According to r2SCAN+rVV10, intermetallic NaSrBi (P6̄2m, no. 189) has a V/N of 32.9 Å³/atom.
According to r2SCAN+U, KLaFeO₃Cl (P4/nmm, no. 129) has a V/N of 17.0 Å³/atom.
At the DFT (r2SCAN) level, intermetallic KHg₄ (Cmcm, no. 63) shows a V/N of 30.5 Å³/atom.
According to DFT (PBE), lithium chromium antimonide (Li₂CrSb) (I4/mmm, no. 139) has a V/N of 17.8 Å³/atom.
According to r2SCAN+U, CrTaF7 (C2/c) has a V/N of 17.1 Å³/atom.
According to r2SCAN+rVV10, rubidium manganese chromium oxide (RbMn₃CrO₈) (P3̄m1, no. 164) has a V/N of 14.7 Å³/atom.
According to DFT (r2SCAN), intermetallic EuNi₂ (P6₃/mmc, no. 194) has a V/N of 15.8 Å³/atom.
Experimentally, Na4OBr2 (I4/mmm) has a volume of 21.77 Å³/atom (diffraction). According to DFT (PBE), Na₄OBr₂ (I4/mmm, no. 139) has a V/N of 22.4 Å³/atom.